{"compound": "Ca3Al2O6", "space_group": "R-3m", "experiment": "Ca3Al2O6 (Pa-3): formation enthalpy -3587.8 kJ/mol (298.15 K)", "method": "r2SCAN+rVV10", "energy of formation [eV per atom]": -3.24}
{"compound": "Al2Se3", "space_group": "Cc", "experiment": "formation enthalpy -569 kJ/mol (298 K, thermochemical tables)", "method": "HSE", "energy of formation [eV per atom]": -0.99}
{"compound": "RhHgTl3", "space_group": "Pm-3m", "method": "r2SCAN+rVV10", "energy of formation [eV per atom]": -0.01}
{"compound": "Zn2SiSe4", "space_group": "I-4", "method": "r2SCAN+rVV10", "energy of formation [eV per atom]": -0.68}
{"compound": "A15 Nb3Al", "space_group": "Pm-3n", "experiment": "formation enthalpy -77 kJ/mol (powder, 298 K, Knudsen effusion vapour pressure)", "method": "r²SCAN", "energy of formation [eV per atom]": -0.22}
{"compound": "Ag2GeTe3", "space_group": "Cmc2_1", "method": "HSE06+D3", "energy of formation [eV per atom]": -0.04}
{"compound": "Ni", "space_group": "Fm-3m", "method": "r²SCAN", "energy of formation [eV per atom]": 0.00}
{"compound": "Cu3SbTe4", "space_group": "I-42m", "method": "r²SCAN", "energy of formation [eV per atom]": -0.09}